DFT results

1. hafnium zirconium tantalum selenide (HfZrTaSe6), Sb_Se center (next to 2 Ta and 1 Zr) in a sheet, site fraction 1/18: PW91 D(E) averaged from about 0.4 eV below to about 0.4 eV above E_F 0.302 states/eV per atom
2. (10-10)-oriented wurtzite magnesium selenide surface, film 14.6 angstroms in thickness: PBEsol computed energy band gap 2.54 eV; vs experiment: bulk MgSe (zinc blende, F-43m): band gap 4.05 eV (300 K)
3. SnGe2SeTe2 (P3m1, No. 156): AM05 computed widest DOS gap near the Fermi level E_F 0.382 eV, computed HOMO-LUMO energy gap ΔE_HL 0.382 eV
4. Sn3SiC4 (P-43m, No. 215): PET-MAD-S 1.6 (machine-learned potential) longitudinal sound velocity v_l (polycrystalline) 6.930 km s⁻¹, polycrystalline transverse sound velocity 4.089 km s⁻¹, θ_D from the mean sound velocity 553.6 K
5. Ge3BrI5 (P3m1, No. 156), In_Ge center (site 2 of 3), with 8.33% indium: rVV10 (remark: doubtful: the moment doesn't fit the electron count, so bands are partly filled on this k-mesh) net magnetic moment of the simulation cell (spin only) 0.556 μB, highest spin moment of any atom 0.147 μB
6. InAlAsSb (P3m1), (11-20) surface, 6.5 Å film: PBEsol E_surf 0.55 J/m^2
7. Fe3Co2Al intermetallic (P4/mmm, No. 123): MACE-MPA-0 (machine-learned potential) (remark: without LO-TO splitting) highest phonon wavenumber at q = 0 (without LO–TO splitting) 304 cm⁻¹
8. SnBi intermetallic (I-4m2, No. 119), (100)-oriented surface, film 9.3 angstroms in thickness: PBE work function 4.15 eV
9. ScHF2 (P4/mmm, No. 123): PBEsol a 3.998 Å, lattice parameter c 3.862 Å
10. (110)-oriented L21 Zn2AgAu surface, film 6.6 angstroms in thickness: PET-OMAD-S (machine-learned potential) E_surf 0.95 J/m^2
11. (110)-oriented α-zinc dichloride surface, film 8.3 angstroms in thickness: HSE06@PBE electron affinity 3.64 eV
12. SiGe5N8 (Pm, No. 6): r²SCAN computed widest DOS gap near the Fermi level E_F 3.014 eV, computed HOMO-LUMO energy gap ΔE_HL 3.014 eV
13. potassium tin arsenide (KSnAs), film, in (10-10) orientation,, about 7 Å thick, with antimony in place of the outermost arsenic: PBE0@PBE computed energy band gap 1.40 eV
14. trigonal elemental selenium: PBE+D3(BJ) a 4.063 Å, lattice parameter c 5.134 Å; vs experiment: a = 4.366, c = 4.954 Å (powder, X-ray diffraction reference card)
15. antimony tritelluride (R-3m, No. 166), two-dimensional (2D) nanosheet, 2 monolayers: PBE+D3 effective mass of electrons 0.09 m₀
16. (110)-oriented cobalt metal surface (Fm-3m, No. 225), film 7.4 angstroms in thickness: PBEsol magnetic moment 1.66 μB/atom
17. ScB2 (Cmmm): PBEsol volume 9.8 A^3/atom; vs experiment: ScB2 (P6/mmm): volume 10.08 Å³/atom (diffraction)
18. Sb4Se3Te3 (Cm, No. 8): PBEsol enthalpy of formation -0.01 eV per atom
19. InBiAsSb (R3m, No. 160): LDA computed energy band gap 0.00 eV
20. W4Mo (C2/m), (100) surface, 12.9 Å film: LDA D(E) averaged from about 0.2 eV below to about 0.2 eV above E_F 0.728 states/eV per atom
21. rhombohedral gallium trifluoride, V_F (q = 0) center, cell size N_atoms = 32: PBEsol (remark: doubtful) net magnetic moment of the simulation cell (spin only) 0.481 μB, highest spin moment of any atom 0.066 μB
22. mercury zinc oxide (HgZnO2) (P3m1, No. 156), (11-20)-oriented surface, film 3.4 angstroms in thickness: PBE valence band maximum below the vacuum level 6.05 eV
23. Sn2GeS2Se4, neutral Ge-on-Sn antisite (next to 3 S and 3 Se) in a sheet, 27-atom cell: PBEsol (remark: doubtful) electron affinity 5.45 eV
24. (11-20)-oriented AlInNSb surface (P3m1, No. 156), film 3.9 angstroms in thickness: WC valence band maximum below the vacuum level 4.99 eV